Simulation summary

GeBi₃SbTe₇ [P3m1] by rVV10 -> computed minimum direct band gap 0.329 eV
TiGeO4 [Cmmm] by B3LYP -> computed minimum direct band gap 3.047 eV
Cu₂GaAlO₄ [P3̄m1], -1.2% biaxial strain parallel to (0001) by HSE06 -> computed minimum direct band gap 4.038 eV
Na₂PtH₄ [I4/mmm], -3% biaxial strain parallel to (100) by GLLB-SC -> computed minimum direct band gap 5.356 eV
ZrO2 [P42/nmc], at 6 GPa by HSE06 -> computed minimum direct band gap 5.851 eV [expt.: ZrO2 (tetragonal, P42/nmc): smallest direct gap 5.87 eV (film, nanostructure, 5 nm layers in Al2O3 nanolaminate, Al2O3 absorption subtracted, optical transmission and reflection)]
Hf₂ZrTiO₈ [P4̄2m], biaxially strained by +2.4% in the (001) plane, cell otherwise fixed by HSEsol -> computed minimum direct band gap 5.013 eV
BaSrTi₂O₆ [P4/mmm], under uniaxial strain of +1.2% in the [100] direction by PBE -> computed minimum direct band gap 1.907 eV [expt.: BaSrTi2O6 (alloy, Pm-3m): smallest direct gap 3.96 eV (film, optical transmittance)]
marcasite FeTe₂ [Pnnm], under uniaxial strain of -1% in the [010] direction by RPBE (remark: doubtful: the gap is so narrow that the bands may be crossed or inverted) -> computed minimum direct band gap 0.620 eV
HfGeO4 [P-4m2] by WC -> computed minimum direct band gap 0.897 eV
WS3 [P21/c] by r2SCAN0 -> computed minimum direct band gap 2.365 eV
ZrTiO₄ [Pnc2] by GW (G0W0@PBE) -> computed minimum direct band gap 4.814 eV [expt.: ZrTiO4 (alloy, Pbcn): band gap 3.65 eV (diffuse reflectance at room temperature)]
Ga5AlP6 [P3m1], -1% biaxial strain in the (0001) plane by LDA -> computed minimum direct band gap 1.327 eV
In₃GaSbP₃ [R3m], -1% biaxial strain parallel to (0001) by GW (G0W0@PBE) -> computed minimum direct band gap 0.552 eV
HfSnS2Se2, sheet, +3% uniaxial strain in its plane, at right angles to a shortest lattice vector by HSE06 -> computed minimum direct band gap 1.069 eV
PbIn₂Te₄, atomically thin sheet, same cell size and shape as PbBi₂Te₄ by HSE06 -> computed minimum direct band gap 1.053 eV
GeSi7C8 [P3m1] by HSE06@PBE -> computed minimum direct band gap 4.370 eV
zinc blende AlP [F4̄3m] by r2SCAN -> computed minimum direct band gap 3.941 eV [expt.: smallest direct gap 3.6 eV (298 K, at zone centre)]
alpha-Ga2O3 [R-3c], +1.5% uniaxial strain along [1-100], other dimensions held by HSE06@PBE -> computed minimum direct band gap 4.377 eV [expt.: unstrained Ga2O3 (α (corundum), R-3c): smallest direct gap 5.3 eV]
cubic CsPbCl3 [Pm-3m] by LAK -> computed minimum direct band gap 2.793 eV
SnPtS₄ [P2/m], -0.75% biaxial strain parallel to (001) by GW (G0W0@PBE) -> computed minimum direct band gap 1.790 eV
MgPb₄Se₂Te₃ [I4̄m2] by LDA -> computed minimum direct band gap 0.572 eV
KBiF₆ [P4₂/mcm], pressure: 8 GPa by PBEsol+D3(BJ) -> computed minimum direct band gap 3.132 eV
SrCaHf₂O₆ [P4/mmm] by LDA+U -> computed minimum direct band gap 3.852 eV
Na₃ScCl₆ [P2₁/c], -2.4% biaxial strain parallel to (001) by HSE06 -> computed minimum direct band gap 5.744 eV